First-principles data

compound; space group; case; functional; remark; result; experiment
Nd3Ni13B2; P6/mmm; -; HSEsol; "in its own antiferromagnetic order; 4f moments left out"; net moment 0.00 μB per atom; Nd3Ni13B2 (phase not stated): saturation moment per atom = 0.381 μB (4.2 K, at 9 T)
BiCuOSe; P4/nmm; -; HSE06+D3; -; "lattice constant a 3.866 Å; lattice constant c 8.772 Å"; a = 3.926, c = 8.918 Å (ZrCuSiAs-type tetragonal, ceramic, 300 K, XRD Rietveld refinement)
ThCr2Si2-type BaPd2As2; -; -; SCAN; -; "lattice constant a 4.405 Å; lattice constant c 11.376 Å"; a = 4.486, c = 10.315 Å (high-temperature form, ThCr2Si2 type)
Ni2SiO4 spinel; -; -; AM05; -; "isotropic shear modulus 88.9 GPa; isotropic Young's modulus 235 GPa; isotropic Poisson's ratio 0.319; elastic constant C11 347 GPa; elastic constant C12 150 GPa; elastic constant C13 150 GPa"; "shear modulus = 106 GPa (spinel, single crystal, 298 K), C11 = 366 GPa (single crystal, 293 K, Brillouin spectroscopy), C12 = 155 GPa (single crystal, 293 K, Brillouin spectroscopy); Ni2SiO4 (olivine, Pnma): Poisson's ratio = 0.29 (single crystal, 298 K, Hill average of single-crystal constants, Brillouin scattering)"
CsDyZnTe3; Cmcm; -; HSE06, corrected for spin-orbit coupling; -; energy of formation -1.28 eV per atom; -
farringtonite (Mg3(PO4)2); -; -; DFT-LDA; -; energy of formation -2.95 eV per atom; formation enthalpy = -3780 kJ/mol, or -3.014 eV/atom (powder, 298 K, tabulated thermochemical value)
LaNi12B6; Cmc21; -; GGA-PBE; -; spin moment of Ni 0.00 μB; -
MnGeO3; Pbca; -; HSE06+D3; "D3 may have made this false; near a switch in D3"; Debye temperature 452 K; Debye temperature = 230 K (orthopyroxene (enstatite type), calorimetric, from heat capacity between 15.6 and 29 K)
Pd; Fm-3m; -; LAK; -; bulk modulus 128 GPa; bulk modulus = 180.8 GPa (300 K)
NiWO4; P2/c; -; r2SCAN+U; -; calculated least direct gap 3.28 eV; NiWO4 (P2/c): smallest direct gap = 3.0 eV (nanostructure, UV-Vis-NIR absorbance)
Bi2Mo3O12; P21/c; -; GGA-PBEsol; -; electronic permittivity 5.72; -
chalcopyrite ZnSnP2; I-42d; -; HSE; -; highest phonon at Γ with LO-TO splitting 368 cm⁻¹; -
pyrope garnet Mg3Al2Si3O12; -; -; B3LYP; -; "elastic constant C33 274 GPa; elastic constant C44 77.3 GPa; elastic constant C66 77.3 GPa"; C44 = 90 GPa (pyrope, garnet, single crystal, 298 K)
alpha-Cr; -; -; rev-vdW-DF2; -; calculated band gap 0.00 eV; band gap = 0 eV (a metal, no gap)
chalcopyrite CdSiAs2; -; using the r²SCAN-relaxed structure; G₀W₀@r2SCAN; -; calculated least direct gap 1.51 eV; band gap = 1.51 eV (chalcopyrite)
BaV2O5(SeO3); Pnma; -; B3LYP; -; calculated least direct gap 3.62 eV; band gap = 2.13 eV (powder, UV-vis diffuse reflectance)